DFT results

Crystal	Symmetry	System	experimental value	Theory	Remark	Volume [Å³/atom]
AgSbF6	R-3, rhombohedral	-	AgSbF6 (Ia-3): volume = 14.70 Å³/atom (diffraction)	DFT-LDA	doubtful: it relaxed to a cell whose proportions differ from the given one's by over 8%	14.0
ZnTeO4	P2/c, monoclinic	under 8 GPa pressure	-	r2SCAN+D3(BJ)-ATM	-	10.6
AlIn5P6	P-31m, trigonal	-	-	vdW-DF3-opt2	-	20.5
ilmenite MgTiO3	-	-1.5% [0001] uniaxial strain	unstrained MgTiO3 (R-3): volume = 10.25 Å³/atom (diffraction)	DFT (PBEsol)	-	10.1
h-BN	-	-	volume = 9.04 Å³/atom (diffraction)	DFT-LDA	-	8.7
CoCu2Ag2	P3m1, trigonal	under 16 GPa pressure	-	r2SCAN+rVV10	-	13.6
Rb2PdS2	Immm, orthorhombic	+0.5% [100] uniaxial strain	-	DFT (PBEsol)	-	25.7
RaAlInTe4	I222, orthorhombic	-2.4% [100] uniaxial strain	-	r2SCAN+rVV10	-	37.4
BaSe2	I4/mcm	-	BaSe2 (C2/c): volume = 33.10 Å³/atom (diffraction)	PET-OMat-S (machine-learned potential)	-	32.4
Sc2CuO4	P4/ncc, tetragonal	-	-	r2SCAN meta-GGA	not the ground state	11.2
α-cristobalite GeO2	P41212	+1% biaxial strain in the (110) plane	unstrained GeO2 (P42/mnm): volume = 9.26 Å³/atom (diffraction)	DFT (PBEsol)	-	15.1
ZrGeO4	I41/amd	+1% biaxial strain in the (001) plane	unstrained ZrGeO4 (I41/a): volume = 10.41 Å³/atom (diffraction)	optPBE-vdW	-	12.3
CsRb2RhF6	R-3	-	-	r2SCAN meta-GGA	-	20.2
Ga2AlB2P5	R3m	-	-	HSE06 hybrid DFT	-	16.8
CSi3	Cm, monoclinic	-	-	HISS	-	14.3
CdAgCl3	P-31m, trigonal	-	-	DFT (PBEsol)	-	24.1
KSrBi	F-43m	-	-	r2SCAN meta-GGA	-	44.8
SrRh2Ge2	I4/mmm, tetragonal	-	-	r2SCAN meta-GGA	-	19.1
HfSSe	P-3m1, trigonal	-	-	rVV10	-	24.2
ilmenite-type ZnSnO3	-	+1.2% [0001] uniaxial strain	-	optB88-vdW	-	11.8
SrYAg2	P4/mmm, tetragonal	-	-	optB88-vdW	-	25.7
BSi2As	I-42d, tetragonal	-	-	vdW-DF2	-	17.5
MoNbAl2	P4/mmm, tetragonal	-	-	DFT (PBEsol)	-	15.7
AuCuAl	P3m1	-	-	HSE06 hybrid DFT	-	14.8
Hf2V3Pt	R-3m, rhombohedral	-0.75% [0001] uniaxial strain	-	HSE06 hybrid DFT	-	16.1
Fr2AgAsCl6	Fm-3m	+2.4% biaxial strain in the (001) plane	-	PBEsol+SOC	-	28.4
ordered Mg0.6Zn0.4O	I4/mmm, tetragonal	under 3 GPa pressure	-	rigid-ion Morse (force field)	-	9.2
RuCu2Al	F-43m, cubic	-	-	r2SCAN meta-GGA	-	12.6
Zr6ScGa2C3	C2/m, monoclinic	-	-	BEEF-vdW	-	17.6
Nb3Ti3Ge2Si	P-62m, hexagonal	-	-	HSE06 hybrid DFT	-	16.0
CsC2N2Br	R-3m	-	-	HSE06 hybrid DFT	-	34.7
Rb4H2O2BrCl	Pm	-	-	DFT (PBEsol)	-	24.6